DFT results

PBE+D3(BJ) run on Se (space group #152), +2% uniaxial strain along [0001] finished: E_strained − E_unstrained = 2.108 meV per atom, uniaxial stress (+ tensile, − compressive) = 1.373 GPa
DFT (PBE) run on Ca2TiMoO6 (space group Fm-3m) finished: density of states within about 0.2 eV of the Fermi energy = 0.335 states/eV per atom
DFT-LDA run on SnO (space group #31) finished: volume = 18 Å3/atom [experimental value: SnO (P4/nmm): volume 18.13 Å³/atom (296 K, diffraction)]
DFT (PBE) run on AuTm (space group #221), on the lattice of TmHg finished: magnetic moment per atom = 0.7 μB/atom
DFT (PBE) run on Hf₅CN₄ (space group #166), -2.4% biaxial strain in the (0001) plane, other dimensions held finished: nearest-neighbor distance averaged over all atoms = 2.233 Å, shortest Hf–neighbor distance in the first coordination shell = 2.229 Å, d_max from Hf to its first coordination shell = 2.277 Å
DFT (PBEsol) run on alpha-Sn (space group #227) finished: volume = 35 Å3/atom [experimental value: volume 34.19 Å³/atom (diffraction)]
DFT (PBEsol) run on 2H-ZnSe, +0.75% biaxial strain in the (0001) plane finished: strain along the (0001) plane normal = -0.447 %
DFT (PBE) run on AlGaO₃ (space group #155), on the lattice of InAlO3 finished: nearest-neighbor distance averaged over all atoms = 2.019 Å, ⟨dNN⟩ (Ga site, 6-fold coordination) = 2.124 Å
DFT (PBEsol) run on TaHfSi₂ (space group #71) finished: volume = 16 Å3/atom
HSE06 hybrid DFT run on FeTe (space group Cmcm), on the lattice of VTe finished: largest atomic spin magnetic moment = 3.393 μ_B [experimental value: unstrained FeTe (P4/nmm): ordered moment 2 μB (for Fe, approximate, slightly off-stoichiometric)]
revTPSS run on MoTiN₂ (space group #123) finished: density of states within about 0.2 eV of the Fermi energy = 0.594 states/eV per atom, mean Fermi speed = 5.355 10⁵ m/s
DFT-LDA run on Cu2AsCl (space group P-6m2) finished: volume = 18 Å3/atom